1. Fe3Sn (P63/mmc): WC net spin moment 1.6 μ_B/atom; vs lab value: saturation moment per atom = 1.7 μB (single crystal, 2 K, SQUID magnetometry)
2. Li₄CoF₇ (F4̄3m, no. 216): DFT-PBE D_calc 2.493 g cm⁻³
3. Hf₃GeO₈ (P4̄3m, no. 215), -1% biaxial strain in the (111) plane: DFT-PBE strain-induced change in total energy 2.322 meV/atom, average in-plane normal stress (+ tensile, − compressive) -3.257 GPa
4. VSeTe, isolated sheet: DFT-PBEsol E_vac − EF 5.0 eV
5. Co3PtNiSi5 (P4mm): DFT (r2SCAN) net spin moment 0.3 μ_B/atom
6. TlGaPAs (Pmm2, no. 25): PET-MAD-S 1.6 (machine-learned potential) (remark: without LO-TO splitting) maximum zone-center phonon frequency (no LO-TO splitting) 307 cm⁻¹
7. omega-tantalum (P6/mmm, no. 191): DFT-PBEsol DOS within ~0.2 eV of EF 1.040 states/eV per atom, average Fermi velocity 4.587 10⁵ m/s
8. TlAlSb2 (P-4m2), +4.5% shear strain between [100] and [001]: PET-OMAD-S (machine-learned potential) lowest zone-center optical phonon frequency (negative if imaginary) 37.00 cm⁻¹
9. Mn₈Fe₇Ni (Pm3̄m, no. 221): DFT-PBE volume 11 Å³ per atom
10. W2MoO9 (P-3m1): PET-MAD-S 1.6 (machine-learned potential) volume 14 Å³ per atom
11. Zn₂SnSiO₆ (R3, no. 146): rigid-ion Morse (force field) Hill-averaged shear modulus GH 67.81 GPa, polycrystalline Young's modulus (Hill) 178.1 GPa, elastic stiffness constant C11 325.7 GPa, elastic stiffness constant C12 140.6 GPa, elastic stiffness constant C13 67.87 GPa, elastic stiffness constant C33 255.9 GPa
12. wurtzite gallium arsenide (P6₃mc, no. 186): DFT (LDA) volume 22 Å³ per atom; vs lab value: GaAs (F-43m): volume = 22.59 Å³/atom (diffraction)
13. Cd₂ZnCl₆ (C2/m, no. 12), +0.8% biaxial strain in the (010) plane: HSE06@PBE calculated Eg 4.9 eV
14. Fe₂MnPdNi₄ (Pmmm, no. 47): DFT-PBEsol (remark: not the ground state) net spin moment 1.5 μ_B/atom
15. MgGeN₂ (magnesium germanium nitride) (R3m, no. 160): WC Hill-averaged shear modulus GH 63.15 GPa, polycrystalline Young's modulus (Hill) 162.7 GPa, elastic stiffness constant C11 234.3 GPa, elastic stiffness constant C12 88.59 GPa, elastic stiffness constant C13 53.84 GPa
16. Ge3Si5 (Pm): optB86b-vdW formation energy per atom 0.0 eV atom⁻¹